Computed values

Q: What does r²SCAN give for Bi2SbTe3 [P-3m1, No. 164]?
A: The cell volume per atom is 35.3 Å3/atom.

Q: What does r²SCAN give for ScAl(BO3)2 [R-3, No. 148]?
A: The cell volume per atom is 8.9 Å3/atom.

Task: estimate the HSE06 result for SrZn2TiTaN5 [Cc, No. 9].
Answer: cell volume per atom 14.7 Å3/atom

Q: What does r²SCAN give for Sc3InO2 [Pmmn, No. 59]?
A: The cell volume per atom is 18.0 Å3/atom.

Q: What does LDA give for TiNb4Al [P4/mmm]?
A: The cell volume per atom is 16.6 Å3/atom.

When Zr6Fe23 (Fm-3m) is measured, the volume is 13.77 Å³/atom (diffraction).
Task: estimate the r²SCAN result for Th6Mn23-type Zr6Fe23 [Fm-3m].
Answer: cell volume per atom 14.0 Å3/atom

Experiment gives Lu2SiO5 (C2/c) a volume of 12.86 Å³/atom (293 K, diffraction).
Q: What does r²SCAN give for X2-Lu2SiO5 [C2/c, No. 15]?
A: The cell volume per atom is 12.8 Å3/atom.

Experimentally, ScPO4 (I41/amd) has a volume of 10.43 Å³/atom (diffraction).
Q: What does r²SCAN give for zircon-type ScPO4 [I4_1/amd, No. 141]?
A: The cell volume per atom is 10.5 Å3/atom.

Task: estimate the rev-vdW-DF2 result for Rb4Ba3Bi(CO3)4SeF3 [Pmm2, No. 25].
Answer: cell volume per atom 19.4 Å3/atom

Task: estimate the r²SCAN+U result for MnSnGeO6 [Pna2_1, No. 33].
Answer: cell volume per atom 10.0 Å3/atom

Task: estimate the r²SCAN result for BaB4O7 [P21212].
Answer: cell volume per atom 8.9 Å3/atom

Q: What does HSE06 give for Ba6Sr3CaGe4N12 [P1]?
A: The cell volume per atom is 18.8 Å3/atom.

In the lab, LaInO3 (Pnma) shows a volume of 13.97 Å³/atom (295 K, diffraction).
Q: What does HSE06 give for LaInO3 [R-3]?
A: The cell volume per atom is 15.0 Å3/atom.

Q: What does PBEsol give for Y3SiSe2 [I4/mmm, No. 139]?
A: The cell volume per atom is 23.4 Å3/atom.

Q: What does r²SCAN give for MgHf3B8 [P6/mmm, No. 191]?
A: The cell volume per atom is 9.8 Å3/atom.

Task: estimate the r²SCAN+rVV10 result for Ti5SnTe2 [I4/mcm, No. 140].
Answer: cell volume per atom 18.4 Å3/atom

Task: estimate the r²SCAN result for Mg11N [P-3m1, No. 164].
Answer: cell volume per atom 20.8 Å3/atom

Task: estimate the PBEsol result for Fe4Co3IrAl5Si3 [R3m, No. 160].
Answer: cell volume per atom 11.1 Å3/atom

Task: estimate the r²SCAN result for Nb12Ge3Sb [Fm-3, No. 202].
Answer: cell volume per atom 17.4 Å3/atom

Q: What does r²SCAN give for Ca2Pd4Sn3 [Cmce]?
A: The cell volume per atom is 20.7 Å3/atom.

Task: estimate the r²SCAN result for Zr4Nb4Ni [I4/mmm].
Answer: cell volume per atom 19.1 Å3/atom

Task: estimate the r²SCAN+rVV10 result for Mo2Tc [P-3m1, No. 164].
Answer: cell volume per atom 15.1 Å3/atom

Task: estimate the r²SCAN result for Ca2Sc2N3 [R-3m].
Answer: cell volume per atom 15.8 Å3/atom

Q: What does r²SCAN give for Cr9C7N2 [P-6m2, No. 187]?
A: The cell volume per atom is 8.1 Å3/atom.

Task: estimate the r²SCAN result for Sc15Ru20In4Ga [I4/m].
Answer: cell volume per atom 16.1 Å3/atom

Task: estimate the r²SCAN result for YCu3Sc2S6 [P31m, No. 157].
Answer: cell volume per atom 18.8 Å3/atom

Q: What does r²SCAN give for FeNi2Pt [Cmcm, No. 63]?
A: The cell volume per atom is 12.2 Å3/atom.

Q: What does HSE06 give for AlTaSiO6 [P42nm]?
A: The cell volume per atom is 9.4 Å3/atom.

Q: What does r²SCAN+D4 give for Y2Hg9Ge4F24 [P-1]?
A: The cell volume per atom is 16.1 Å3/atom.

Q: What does r²SCAN give for Gd5Sc3O12 [P-1, No. 2]?
A: The cell volume per atom is 13.1 Å3/atom.

Task: estimate the r²SCAN result for Li2MgGa4 [P6_3/mmc, No. 194].
Answer: cell volume per atom 16.3 Å3/atom

Task: estimate the r²SCAN+rVV10 result for PbSn2GeTe4 [R3m, No. 160].
Answer: cell volume per atom 31.1 Å3/atom